DFT results

* Cs3Hf2F11 (#139): r2SCAN meta-GGA cesium p-band centre (occupied states only) -3.88 eV
* AgF2 (#71): r2SCAN+rVV10 volume 13.6 Å^3/atom [measured: AgF2 (Pbca): volume 13.80 Å³/atom (diffraction)]